Simulation summary

Ga2AlSbAs2 [P3m1, No. 156] was studied in PET-OMAD-S (machine-learned potential), where its average volume per atom equals 25 Å³/atom. When AgGaTe2 (I-42d) is measured, the band gap is 1.31 eV (chalcopyrite, 300 K, direct). AgGaTe2 [I-42d] was studied in HSE06@PBE, where its calculated smallest direct gap equals 1.101 eV. InGaAlAs3 [P3m1, No. 156] was studied in SevenNet-l3i5 (machine-learned potential), where its bulk modulus B_0 equals 57 GPa. Within LAK, WMoS3Se [P3m1, No. 156] (+2.4% biaxial strain in the (0001) plane, other dimensions held) is found to have a calculated VBM–CBM gap of 0.7 eV. cubic perovskite potassium lead tribromide was studied in HSE06@PBE, where its calculated VBM–CBM gap equals 2.2 eV. Experiment gives AlN (P63mc) a band gap of 6.23 eV (wurtzite). AlN (aluminum nitride) was studied in HSE06+D3(BJ)-ATM, where its calculated VBM–CBM gap equals 5.4 eV. Within LDA, TiAg [P4/nmm] (on the lattice of TiCu) is found to have a density of states within about 0.2 eV of the Fermi energy of 0.440 states/eV per atom and an average v_F of 5.118 10⁵ m/s. LaYGa2O6 [P4/mmm, No. 123] (at 2 GPa) was studied in PBE0@PBE, where its calculated VBM–CBM gap equals 5.5 eV. rocksalt strontium telluride [Fm-3m, No. 225] (+1% uniaxial strain along [111]) was studied in CHGNet 0.3.0 (machine-learned potential), where its average volume per atom equals 38 Å³/atom. Within GGA-PBE, Ti3Si3N8 [P-6, No. 174] (remark: doubtful: it includes the strain energy of another functional's geometry) is found to have an E_f of -1.2 eV/atom. Within PBEsol+D3(BJ), a free-standing 2D crystal of Ga2TeSe (remark: doubtful: it includes the strain energy of another functional's geometry) is found to have an E_f of -0.3 eV/atom. Within r²SCAN, CsKTeCl6 [F-43m, No. 216] (+2% uniaxial strain along [110], other dimensions held) is found to have a calculated VBM–CBM gap of 2.9 eV. BaSrPt2As2 [P-3m1, No. 164] (-3% uniaxial strain along [11-20]) was studied in PET-OMAD-S (machine-learned potential), where its strain-induced change in total energy equals 4.467 meV atom⁻¹ and its stress along the uniaxial loading direction (positive for tension) equals -2.050 GPa. CuRu [Pm-3m, No. 221] (on the lattice of TiRu) was studied in GGA-PBE, where its magnetic moment equals 0.0 Bohr magnetons per atom. Within PBE+U, Au2MnSiO4 [Pc, No. 7] is found to have a magnetic moment of 0.6 Bohr magnetons per atom. AgAuMn2As2 [P-4m2, No. 115] (on the lattice of AgCuMn2As2) was studied in GGA-PBE, where its density of states within about 0.2 eV of the Fermi energy equals 0.512 states/eV per atom, its near-E_F spin polarization equals -27.15 % and its maximum local spin moment equals 3.784 μ_B. Within PET-OMat-S (machine-learned potential), Zn3InAlO6 [R3m, No. 160] (-3.6% uniaxial strain along [1-100], other dimensions held) is found to have a strain-induced change in total energy of 10.80 meV atom⁻¹ and a stress along the uniaxial loading direction (positive for tension) of -8.203 GPa. Within GGA-PBEsol, w-boron nitride [P6_3mc, No. 186] (+1% uniaxial strain along [11-20]) is found to have a strain-induced change in total energy of 1.595 meV atom⁻¹ and a stress along the uniaxial loading direction (positive for tension) of 9.020 GPa. Co4GeSi3 [R3, No. 146] (+1% biaxial strain in the (10-10) plane) was studied in GFN1-xTB (tight binding), where its strain-induced change in total energy equals 1.995 meV atom⁻¹ and its avg. in-plane stress (+ = tension) equals 2.747 GPa. Within GGA-PBEsol, Co4Pd3Ni [Amm2, No. 38] (-3% biaxial strain in the (001) plane, other dimensions held) is found to have a calculated VBM–CBM gap of 0.0 eV. Within SevenNet-0 (machine-learned potential), SiSn2GeO8 [Cmm2, No. 35] is found to have an average volume per atom of 11 Å³/atom. In the lab, TaO2 (I41/a) shows a volume of 11.31 Å³/atom (diffraction). rutile tantalum dioxide was studied in r²SCAN, where its average volume per atom equals 12 Å³/atom. Within r²SCAN, Ge2HfTiO6 [P4/mmm, No. 123] (remark: doubtful: it includes the strain energy of another functional's geometry) is found to have an E_f of -2.2 eV/atom. BiAlO3 [R3m, No. 160] was studied in GGA-PBE, where its effective mass of electrons equals 0.31 m0. Within LDA, CoZrH3 [Cmcm, No. 63] is found to have a density of states within about 0.2 eV of the Fermi energy of 0.484 states/eV per atom and a near-E_F spin polarization of 0.23 %. Ti4Al2CO [P-3m1, No. 164] was studied in GGA-PBEsol, where its N(E_F) equals 0.391 states/eV per atom. HfC (hafnium carbide) [Fm-3m, No. 225] (on the lattice of TiC) was studied in WC+SOC, where its calculated VBM–CBM gap equals 0.0 eV. In the lab, GeSe (Pnma) shows a volume of 22.91 Å³/atom (diffraction). orthorhombic germanium selenide was studied in rVV10, where its average volume per atom equals 25 Å³/atom. Within WC, HfTiSe4 [I4_1/amd, No. 141] (remark: doubtful: it includes the strain energy of another functional's geometry) is found to have an E_f of -0.9 eV/atom. Within PBE+D3(BJ), Hf3ZrSe8 [C2/m, No. 12] (-1.6% biaxial strain in the (100) plane) is found to have a unit-cell edge length a of 25.22 Å, a lattice constant b of 3.664 Å, a c of 6.334 Å, a density ρ of 7.375 g/cc, a ⟨d_NN⟩ of 2.656 Å and a shortest Se nearest-neighbour distance of 2.653 Å. Within PBEsol0, Na4SiGeO6 [Cm, No. 8] (at 3 GPa) is found to have a calculated VBM–CBM gap of 5.8 eV. In2GaAlAs4 [Pm, No. 6] was studied in HSE06, where its calculated VBM–CBM gap equals 0.9 eV.